{"compound": "Li2NbSbO6", "space_group": "R3", "method": "GGA-PBEsol", "cell volume per atom [Å³/atom]": 11}
{"compound": "Ti4NbN5", "space_group": "I4/m", "system": "biaxial ε∥ = +1.5%, (001) plane", "method": "PET-OMat-S (machine-learned potential)", "cell volume per atom [Å³/atom]": 10}
{"compound": "cubic antiperovskite Ba3NBi", "method": "PBE+D3(BJ)", "cell volume per atom [Å³/atom]": 35}
{"compound": "BiAlO3", "space_group": "Imma", "method": "GGA-PBEsol", "cell volume per atom [Å³/atom]": 11}
{"compound": "NbVN2", "space_group": "P4/mmm", "method": "GGA-PBE", "cell volume per atom [Å³/atom]": 10}
{"compound": "GeHf3C3Sn", "space_group": "R3m", "method": "PET-OMAD-S (machine-learned potential)", "cell volume per atom [Å³/atom]": 18}
{"compound": "ordered Cd0.5Zn0.5S0.5Se0.5", "space_group": "Pmm2", "system": "under 1.5 GPa pressure", "method": "PET-MAD-S 1.6 (machine-learned potential)", "cell volume per atom [Å³/atom]": 23}
{"compound": "wurtzite InN", "space_group": "P63mc", "method": "GGA-PBEsol", "cell volume per atom [Å³/atom]": 15, "experiment": "volume = 15.39 Å³/atom (diffraction)"}
{"compound": "BaAg2S2", "space_group": "P-3m1", "method": "MACE-MPA-0 (machine-learned potential)", "cell volume per atom [Å³/atom]": 25, "experiment": "volume = 23.97 Å³/atom (diffraction)"}
{"compound": "ordered Ge0.5Si0.5O2", "space_group": "Cmmm", "system": "biaxial ε∥ = -1%, (100) plane", "method": "RPBE", "cell volume per atom [Å³/atom]": 9}
{"compound": "MnP-type IrSi", "system": "under 2.5 GPa pressure", "method": "r²SCAN", "cell volume per atom [Å³/atom]": 14, "experiment": "IrSi (Pnma) at ambient pressure: volume = 13.99 Å³/atom (diffraction)"}
{"compound": "CuSe", "space_group": "F-43m", "method": "r2SCAN+D3(BJ)", "cell volume per atom [Å³/atom]": 20, "experiment": "CuSe (P63/mmc): volume = 19.31 Å³/atom (diffraction)"}
{"compound": "ordered RuGe0.5Si0.5", "space_group": "Pmn2_1", "system": "biaxial ε∥ = +1%, (001) plane", "method": "GGA-PBEsol", "cell volume per atom [Å³/atom]": 14}
{"compound": "FeCo2Ni3", "space_group": "P2/m", "system": "biaxial ε∥ = +1%, (001) plane", "method": "DFT-LDA", "cell volume per atom [Å³/atom]": 10}
{"compound": "SnGe2Si3N8", "space_group": "Pm", "method": "PET-OMat-S (machine-learned potential)", "cell volume per atom [Å³/atom]": 12}
{"compound": "Hf2TiN3", "space_group": "Immm", "system": "-3% biaxial strain in the (010) plane", "method": "PET-MAD-S 1.6 (machine-learned potential)", "cell volume per atom [Å³/atom]": 10}